Simulation summary

Compound & Symmetry & Case & Theory & Remark & Result & experimental value \\
\hline
ScSbO$_{4}$ & I$\bar{4}$ & - & SevenNet-l3i5 (machine-learned potential) & - & elastic stiffness c44 11.68 GPa; Poisson's ratio from the Hill-averaged bulk and shear moduli 0.278; polycrystalline longitudinal sound velocity 3.725 km s⁻¹; S-wave velocity of the polycrystalline material 2.066 km s⁻¹; θ$_{D}$^el 227.8 K & - \\
Hf$_{2}$TiVN$_{4}$ & P4mm & at a pressure of 2 GPa & PBEsol & - & atomic volume 10.2 Å^3/atom & - \\
Ti2NbPt & Fm-3m & - & r2SCAN & - & elastic stiffness c44 53.98 GPa; Poisson's ratio from the Hill-averaged bulk and shear moduli 0.339; polycrystalline longitudinal sound velocity 5.176 km s⁻¹; S-wave velocity of the polycrystalline material 2.552 km s⁻¹; θ$_{D}$^el 339.5 K & - \\
Ru$_{2}$NiAg & R$\bar{3}$m & - & PET-OMat-S (machine-learned potential) & - & elastic stiffness c44 63.76 GPa; Poisson's ratio from the Hill-averaged bulk and shear moduli 0.312; polycrystalline longitudinal sound velocity 5.325 km s⁻¹; S-wave velocity of the polycrystalline material 2.785 km s⁻¹; θ$_{D}$^el 384.8 K & - \\
HAlO2 & - & sheet & r2SCAN+D4 & doubtful: the differences between the cells may be largely numerical noise or rounding & hole eff. mass (directional harmonic avg.) 0.771 mₑ & - \\
Ge$_{2}$BiAsTe$_{5}$ & P3m1 & - & rVV10 & doubtful: the gap is so narrow that the bands may be inverted & conduction-band effective mass 0.08 mₑ & - \\
ZrN & F-43m & - & r2SCAN & without LO-TO splitting & highest optical phonon frequency at Γ 475 cm⁻¹ & - \\
hexagonal-diamond Ge & P63/mmc & - & PBEsol & - & a-axis lattice constant 3.997 angstrom; lattice parameter c 6.587 angstrom; D$_{calc}$ 5.295 g/cc; mean nearest-neighbor separation 2.451 angstrom & Ge (P63/mmc): a = 3.986, c = 6.577 Å (nanostructure, synchrotron X-ray diffraction); Ge (diamond cubic, Fd-3m): density = 5.323 g/cm³ (293 K) \\
ordered Si$_{0.5}$Ge$_{0.125}$Sn$_{0.375}$ & Cmm2 & (001) biaxial strain, ε = -0.8% & revTPSS & - & theoretical electronic band gap 0.00 eV & - \\
ZrTi2N3 & P-3m1 & +3% biaxial strain in the (0001) plane & PBE & - & electronic density of states near the Fermi level (within about 0.2 eV) 0.382 states/eV per atom & - \\
SnSb2Te4 & - & sheet & PBE & - & average two-dimensional elastic modulus E$_{2D}$ 73.50 N/m & - \\
Ca$_{3}$AsSb & Pm$\bar{3}$m & - & PBEsol & - & theoretical electronic band gap 0.42 eV & - \\
SnGeSi$_{2}$O$_{8}$ & P3 & (0001) biaxial strain, ε = +0.8% & MACE-MPA-0 (machine-learned potential) & - & strain energy 0.424 meV atom⁻¹; average in-plane stress (tensile positive) 0.462 GPa & - \\
ordered AlAs$_{0.5}$Sb$_{0.5}$ & Pmn2$_{1}$ & -1.5% strain applied along the [010] axis & PBE+D3(BJ) & - & conduction-band effective mass 0.34 mₑ & - \\
Cu$_{2}$RhCoAl$_{4}$ & P4/mmm & - & PBE & doubtful & electronic density of states near the Fermi level (within about 0.2 eV) 0.420 states/eV per atom & - \\
Ba$_{2}$TiZrO$_{6}$ & P4/mmm & - & SevenNet-l3i5 (machine-learned potential) & - & elastic stiffness c44 90.43 GPa; Poisson's ratio from the Hill-averaged bulk and shear moduli 0.249; polycrystalline longitudinal sound velocity 6.863 km s⁻¹; S-wave velocity of the polycrystalline material 3.969 km s⁻¹; θ$_{D}$^el 540.1 K & - \\
CsCd$_{13}$ & Fm$\bar{3}$c & - & PET-OMat-S (machine-learned potential) & - & atomic volume 25.4 Å^3/atom & - \\
HfTeF$_{2}$ & P4/mmm & - & MS2 & doubtful; without LO-TO splitting & highest optical phonon frequency at Γ 448 cm⁻¹ & - \\
GaAlP2 & Cm & - & PBEsol & without LO-TO splitting & highest optical phonon frequency at Γ 438 cm⁻¹ & - \\
BeNiO$_{2}$ & P3m1 & - & PBE & - & total magnetic moment per atom 0.50 μB/atom & - \\
ScTaInC & P-6m2 & - & PBEsol & - & atomic volume 16.3 Å^3/atom & - \\
C15 Mg$_{2}$La & Fd$\bar{3}$m & - & PBE & - & a-axis lattice constant 8.779 angstrom; D$_{calc}$ 3.682 g/cc; mean nearest-neighbor separation 3.282 angstrom & a = 8.787 Å (diffraction), density = 3.677 g/cm³ \\
TiCrC$_{2}$ & P4/mmm & same cell size and shape as TiNbC$_{2}$ & PET-OMat-S (machine-learned potential) & - & lowest optical phonon frequency at Γ (imaginary shown as negative) -122.0 cm⁻¹ & - \\
AsPS$_{3}$ & C2/m & - & optB88-vdW & without LO-TO splitting & highest optical phonon frequency at Γ 431 cm⁻¹ & - \\